Computed values

We ran SevenNet-l3i5 (machine-learned potential) on Mg$_{5}$Hg$_{3}$S$_{7}$Se (space group P3m1, no. 156) (-2% isotropic strain within the (0001) plane) and found that its strain energy is 5.626 meV atom⁻¹ and its half-trace of the in-plane stress tensor (compression negative) is -1.825 GPa.
When Ti3CrB4 (space group R-3m) is calculated with GGA-PBEsol, the crystal density is 4.701 g/cm^3, the average nearest-neighbor distance is 2.175 angstrom, the cell parameter a is 3.103 angstrom, the c lattice constant is 30.34 angstrom and the B-site bond length averaged over the 6 nearest neighbours is 2.195 angstrom.
When CoVBaP$_{2}$ (space group I$\bar{4}$m2, no. 119) (P = 6 GPa) is calculated with MN15-L, the magnetization M is 0.5 μ_B/atom.
We ran r²SCAN on Y6As2P3Te (space group C2/m) and found that its min. optical phonon freq. at Γ (imag. as negative) is 77.33 cm-1.
In experiments on BiCrO3 (monoclinic distorted perovskite, C2/c), the ordered moment is 2.55 μB (powder, for Cr, neutron diffraction). We ran HSE on BiCrO$_{3}$ (space group Pm$\bar{3}$m, no. 221) and found that its largest local magnetic moment (spin contribution) is 2.506 μ_B.
We ran DFT-LDA on Bi$_{2}$Ti$_{6}$P (space group P$\bar{6}$2m, no. 189) (remark: doubtful: it includes the strain energy of another functional's geometry) and found that its formation energy per atom is -0.6 eV atom⁻¹.
We ran DFT-LDA on Hg$_{3}$SeTe$_{2}$ (space group I$\bar{4}$m2, no. 119) ([100], [001] shear strain component = +2.4%) and found that its strain energy is 1.163 meV atom⁻¹ and its shear component of the stress tensor is 0.493 GPa.
Measurements on unstrained MnAl (τ, P4/mmm) find an ordered moment of 1.94 μB (for Mn). We ran GGA-PBEsol on manganese aluminum (space group P4/mmm, no. 123) (+3% uniaxial strain parallel to [110]) and found that its average DOS within approximately ±0.2 eV of the Fermi level is 0.560 states/eV per atom, its average band velocity magnitude at E$_{F}$ is 4.422 10⁵ m/s, its spin polarization near the Fermi level is -42.57 %, its largest local magnetic moment (spin contribution) is 2.250 μ_B, its strain energy is 5.258 meV atom⁻¹ and its uniaxial stress (+ tensile, − compressive) is 4.749 GPa.
We ran r²SCAN+D3(BJ) on C$_{10}$H$_{18}$Br$_{2}$N$_{4}$O$_{2}$Sn (space group P$\bar{1}$, no. 2) and found that its cell volume per atom is 11 A^3/atom.
When ZnMnF$_{4}$ (space group Pnc2, no. 30) is calculated with r²SCAN50 (remark: not the ground state), the magnetization M is 0.8 μ_B/atom.
We ran DFT-LDA on CsPbBr3 (space group Amm2) and found that its formation energy per atom is -1.6 eV atom⁻¹.
We ran r²SCAN on LTO lanthanum cuprate and found that its average DOS within approximately ±0.4 eV of the Fermi level is 0.143 states/eV per atom.
When ZrBiLaPbO$_{6}$ (space group R3, no. 146) is calculated with HSE, the strong-absorption onset (α = 10 μm⁻¹) is 4.516 eV, the reflectivity R(λ = 589 nm) is 14.02 %, the refractive index at 589 nm is 2.197, the extinction coefficient k at 589 nm is 0.000, the refractive index at 193 nm is 2.813 and the extinction coefficient k at 193 nm is 1.077.
We ran DFT-LDA on In$_{2}$Te (space group Fmm2, no. 42) and found that its cell volume per atom is 30 A^3/atom.
We ran GGA-PBEsol on TcCaF$_{6}$ (space group P312, no. 149) (remark: doubtful: the average over energy may be far from the value at the Fermi level itself, and can even change the other way) and found that its average DOS within approximately ±0.2 eV of the Fermi level is 1.998 states/eV per atom.
When InBiF$_{6}$ (space group R$\bar{3}$, no. 148) is calculated with SevenNet-l3i5 (machine-learned potential) (remark: doubtful: it relaxed to a cell whose proportions differ from the given one's by over 8%), the cell volume per atom is 19 A^3/atom.
When C15 Co$_{2}$Nb (space group Fd$\bar{3}$m, no. 227) (-2.4% uniaxial strain parallel to [111]) is calculated with r²SCAN-L, the average DOS within approximately ±0.2 eV of the Fermi level is 1.573 states/eV per atom, the strain energy is 8.779 meV atom⁻¹ and the uniaxial stress (+ tensile, − compressive) is -8.900 GPa.
We ran r²SCAN on In$_{3}$AgAu$_{3}$Sb$_{2}$ (space group I$\bar{4}$m2, no. 119) (-2% isotropic strain within the (110) plane) (remark: doubtful) and found that its strain energy is 3.621 meV atom⁻¹.
We ran GGA-PBEsol on Zn2AlNS2 (space group Cmc21) and found that its formation energy per atom is -0.9 eV atom⁻¹.
We ran r²SCAN on Ni$_{5}$Rh$_{4}$Ru (space group P3m1, no. 156) and found that its magnetization M is 0.6 μ_B/atom.
When Ca2CrI6 (space group P-31m) (at 1 GPa) is calculated with r²SCAN+rVV10, the cell volume per atom is 36 A^3/atom.
When SnCa$_{3}$Se$_{4}$ (space group P4/mmm, no. 123) is calculated with sX-LDA, the calculated electronic band gap is 0.6 eV.
We ran LDA+U on PbFeCaSrO$_{6}$ (space group F$\bar{4}$3m, no. 216) and found that its magnetization M is 0.4 μ_B/atom.
When LaScPtPdZn4 (space group Amm2) is calculated with DFT-LDA, the average DOS within approximately ±0.2 eV of the Fermi level is 0.603 states/eV per atom.